NaAu9Zn3 in C2/m; r²SCAN; G: 21 GPa; Young's modulus of elasticity: 60 GPa
monoclinic NaScP2O7 in P21/c; r2SCAN+rVV10; net magnetic moment μ: 0.00 μB/atom
monoclinic P in C2/m, (111) face; r2SCAN+rVV10; γ_surf: 0.14 J/m^2
Rb3ScV2O8 in P-3m1, (0001) surface; r2SCAN+rVV10; E_vac − E_CBM (semilocal DFT): 2.40 eV; ionisation potential from a semi-local functional: 5.93 eV
tetragonal Nb4CoSi in P4/mcc, (332) face, NSP calculation; PBEsol; γ_surf: 2.74 J/m^2
rhombohedral TiZn8In7P8S8 in R3m; B3LYP; net magnetic moment μ: 0.00 μB/atom
hexagonal Al5C3N in P63/mmc, (21-30) face; r²SCAN; γ_surf: 1.94 J/m^2
tetragonal Nd5Ir3 in P4/ncc, neutral iridium vacancy defect; r²SCAN (remark: 4f moments left out); change in total cell magnetization due to one vacancy: 0.00 μB
CuGa3P2Se2 in P-4m2; r²SCAN; calculated density: 4.87 g/cc; formation energy with respect to competing phases: 8 meV/atom; cohesive energy: 3.57 eV/atom
hexagonal EuZn5 in P6/mmm, (20-21) face; r2SCAN+rVV10; γ_surf: 1.29 J/m^2
GaV2O4 in I41/amd; r²SCAN; calculated bandgap energy: 0.00 eV
Ca2Ge3O8 in C2/m; PBEsol; mean atomic volume: 11.7 Å^3/atom
orthorhombic Sm2Pd5Cu5 in Cmmm; r²SCAN; calculated density: 9.70 g/cc; formation energy with respect to competing phases: 50 meV/atom; total density of states (TDOS) at E_F: 0.40 per eV per atom
tetragonal Hf2Al in I4/mcm, (112) face; PBEsol; γ_surf: 1.97 J/m^2
johachidolite (CaAlB3O7); r2SCANh; mean atomic volume: 8.4 Å^3/atom [expt.: volume 8.51 Å³/atom (diffraction)]
triclinic Tm4Zr3O12 in P-1; a search for hops corrected in HSE06 (with a learned potential, which alone relaxed some or all structures) (remark: here with no correction for the supercell's size); O vacancy migration barrier along the lowest-energy path (HSE06): 0.82 eV
cubic Ti7TaC8 in Fm-3m; r²SCAN; net magnetic moment μ: 0.00 μB/atom
tetragonal Zn2SiSe4 in I-42m; r²SCAN; calculated minimum direct band gap: 2.74 eV
mohite (Cu2SnS3); r2SCAN+rVV10; formation energy: -0.43 eV/atom [expt.: formation enthalpy -264 kJ/mol (from its formation enthalpy from sulphides)]
tetragonal Ni47Cu16Sn in I4/mmm; r²SCAN; calculated bandgap energy: 0.00 eV
orthorhombic MgVO3 in Cmcm, element: V; r2SCAN+U+V; average linear-response Hubbard U (r2SCAN): 5.80 eV; average metal–ligand intersite Hubbard V from linear response (r2SCAN): 1.34 eV
tetragonal GaTiTaO6 in P42nm; r2SCAN+rVV10; net magnetic moment μ: 0.00 μB/atom
tetragonal SrRh4Ge6 in I-42m; RPBE; DFT-RPBE OH adsorption energy: -0.41 eV
cubic La4Pb3 in I-43d; r²SCAN; net magnetic moment μ: 0.00 μB/atom
tetragonal VMo4Si3 in I4/mcm, (110) face, terminated at a different atomic plane; r²SCAN; γ_surf: 2.46 J/m^2
LiCd2InS4 in Cm; r²SCAN; mean atomic volume: 24.2 Å^3/atom
rhombohedral PdGe64 in R-3m, silver in an interstitial position; a hydrogen-like model (on r2SCAN's band mass) (remark: a hydrogen-like estimate); donor ionization energy: 0.00 eV; deepest defect transition level, from the nearer of the VBM and CBM: 0.00 eV
triclinic La2MgCrO6 in P-1; r²SCAN; max. atomic moment: 1.62 μB; saturation magnetic polarisation J_s: 0.00 T; energy of the lowest non-ferromagnetic order relative to the ferromagnetic state: -4 meV per magnetic atom
rhombohedral CdMo6Se8 in R-3; r²SCAN; calculated density: 6.95 g/cc; formation energy with respect to competing phases: 31 meV/atom; cohesive energy: 4.27 eV/atom; total density of states (TDOS) at E_F: 0.65 per eV per atom
orthorhombic Ti2TaC3 in Pnma, (203) face; r²SCAN; work function φ: 3.87 eV
tetragonal PdInSb in P42/mmc; r²SCAN; formation energy: -0.40 eV/atom
HgZn2Te3 in Cc, (010) surface; RPBE (remark: relaxed again to a volume 10% larger than its try's); E_ad of H using RPBE: 1.20 eV